First-principles data

According to PET-OMat-S (machine-learned potential), MnK2I5Br [I4mm, No. 107] has a formation energy of -1.0 eV/atom.
Experiment gives CdAg2SiS4 (Pmn21) a band gap of 2.56 eV (powder, diffuse reflectance). At the B1WC level, wurtz-stannite CdAg2SiS4 shows a calculated min. direct gap of 2.130 eV.